* orthorhombic ZnInAsSe (Pmn21, #31): r²SCAN+rVV10 atomic volume 25.3 Å³/atom
* tetragonal Nb4MoMn(110) surface (P4/mmm, #123), non-spin-polarized: r2SCAN work function Φ 4.41 eV
* orthorhombic Ca3Ti2O7 (Cmc21, #36): HSE06+D3 calculated bandgap 4.13 eV; vs experimental value: band gap 3.94 eV (single crystal, 300 K, optical absorption)
* monoclinic Cu2CdSiSe3S (Cm, #8): Boltzmann equation in r²SCAN wave-like tunneling fraction of the lattice thermal conductivity at 300 K from the Boltzmann transport equation with r2SCAN 3.19 %, ratio of maximum to minimum directional lattice thermal conductivity at 300 K from the Boltzmann transport equation with the r2SCAN functional 1.19, smallest principal value of the lattice thermal conductivity tensor at 300 K from the Boltzmann transport equation with r²SCAN 2.91 W/(m K), mean relative phonon linewidth at 300 K (BTE, r2SCAN) 3.46 %, r²SCAN-calculated mean κph at 300 K 3.24 W/(m K)
* Hf4ZnN2 (Cmcm): r²SCAN+rVV10 net spin moment 0.00 μB per atom
* trigonal InSiSe3 (P-31m, #162): strained cells' levels (r²SCAN, without spin-orbit coupling) deformation potential constant E1 for electrons 3.9 eV
* triclinic LiCo(PO4)(OH) (P-1, #2): r²SCAN+U E_form -1.96 eV/atom
* hexagonal CsErTe2 (P63/mmc, #194): HSEsol, of the electrons alone, at long wavelengths optical birefringence 0.233, refractive index 2.431
* nickeline (NiAs) (P63/mmc): r2SCAN atomic volume 14.1 Å³/atom; vs experimental value: volume 14.07 Å³/atom (diffraction)
* D023 HfAl3: r2SCAN net spin moment 0.00 μB per atom
* YInSn2 (Cmmm), (151) surface: r2SCAN work function Φ 4.08 eV
* rhombohedral Nb6MoRu (R-3m, #166), spin-orbit: if heavy: phonons alone in r²SCAN, at 300 K ρph(300 K) 10.53 micro-ohm cm, electronic mean free path ℓ at T = 300 K from r²SCAN, with any spin–orbit coupling correction included 7.3 nm
* Sr2Cu2CoO2Se2 (I4/mmm), gap: HSE06, wavelength: 193, thickness: 500: r²SCAN+rVV10 with independent particles and HSE06's gap, where absorption reaches 1 per μm optical absorption edge taken at α = 1 μm⁻¹ 2.41 eV
* cubic ZrIr(221) surface (Pm-3m, #221): r2SCAN surface energy per unit area 1.52 J/m²
* orthorhombic ScSiH(130) surface (Cmcm, #63): r2SCAN surface energy per unit area 0.94 J/m²
* cubic Li2CuSb (F-43m, #216): Boltzmann equation in r²SCAN+rVV10 wave-like tunneling fraction of the lattice thermal conductivity at 300 K from the Boltzmann transport equation with r2SCAN 5.09 %, ratio of maximum to minimum directional lattice thermal conductivity at 300 K from the Boltzmann transport equation with the r2SCAN functional 1.00, smallest principal value of the lattice thermal conductivity tensor at 300 K from the Boltzmann transport equation with r²SCAN 4.44 W/(m K), mean relative phonon linewidth at 300 K (BTE, r2SCAN) 2.76 %, directionally averaged lattice thermal conductivity κL at 300 K from the r2SCAN phonon BTE 4.44 W/(m K)
* LiNdTi2O6 (Pmc21): G₀W₀@r²SCAN (remark: 4f levels left out) calculated G0W0 direct quasiparticle gap 5.12 eV
* tetragonal TbAgOS (P4/nmm, #129): HSE06 (remark: 4f levels left out) calculated bandgap 2.20 eV
* rhombohedral TlAgO2 (R-3m, #166): r²SCAN+rVV10 shear elastic modulus 16 GPa, modulus of elasticity 45 GPa
* tetragonal BaLa2PdO5 (P4/mbm, #127): r2SCAN net spin moment 0.00 μB per atom
* trigonal ordered HgSe0.8S0.2(11-20) surface (P3m1, #156): r²SCAN+rVV10 surface energy per unit area 0.25 J/m²
* ScRh4In3 (I4/mmm): r²SCAN+rVV10 shear elastic modulus 65 GPa, modulus of elasticity 174 GPa
* lanarkite-type Pb2MoO5: HSE06 calculated bandgap 4.08 eV; vs experimental value: band gap 4.25 eV (single crystal, optical absorption edge)
* Mg3WN4 (Pmn21): an optimally tuned hybrid (PBE-based) tuned short-range Fock exchange fraction α 20.5 %, Wannier spread Ω of the orbital used for tuning 1.63 Å²